Simulation summary

[DFT (PBE)] ZrCaN2 (space group I41/amd): average volume per atom = 13 A^3/atom
[DFT (r2SCAN)] CuRb4O4 (space group Cm): average volume per atom = 20 A^3/atom
[DFT (PBE)] PdBaGe3 (space group I4mm): average volume per atom = 22 A^3/atom
[DFT (PBE)] Sc5B4N3 (space group P-3m1): average volume per atom = 11 A^3/atom
[DFT (r2SCAN)] Ni4Sb (space group I4/m): average volume per atom = 12 A^3/atom
[DFT (r2SCAN)] Li3SmSb2 (space group P-3m1): average volume per atom = 22 A^3/atom
[r²SCANh] CuAcOS (space group P4/nmm): average volume per atom = 18 A^3/atom
[DFT (r2SCAN)] Mn5F12 (space group C2/m): average volume per atom = 13 A^3/atom
[r²SCAN+rVV10] BaAl2Se4 (space group Ama2): average volume per atom = 29 A^3/atom
[DFT (r2SCAN)] A15 Cr3Ge: average volume per atom = 13 A^3/atom
[DFT (r2SCAN)] GaAu3Na (space group Pmn21), no spin: average volume per atom = 21 A^3/atom
[r²SCAN+rVV10] elpasolite Cs2NaLuCl6 (space group Fm-3m): average volume per atom = 29 A^3/atom
[DFT (r2SCAN)] SnHgBa (space group P63/mmc): average volume per atom = 34 A^3/atom; vs experimental value: volume = 33.17 Å³/atom (diffraction)
[DFT (r2SCAN)] YCoH6 (space group R-3m): average volume per atom = 7 A^3/atom
[DFT (r2SCAN)] Ag5Cs10F16 (space group I4/m): average volume per atom = 23 A^3/atom
[DFT (PBE)] In4BaSb4 (space group P-3m1): average volume per atom = 37 A^3/atom